PBE0 run on NZP-type O12P3RbTi2 finished: volume = 13.1 Å³ per atom; vs expt.: volume = 12.97 Å³/atom (295 K, diffraction)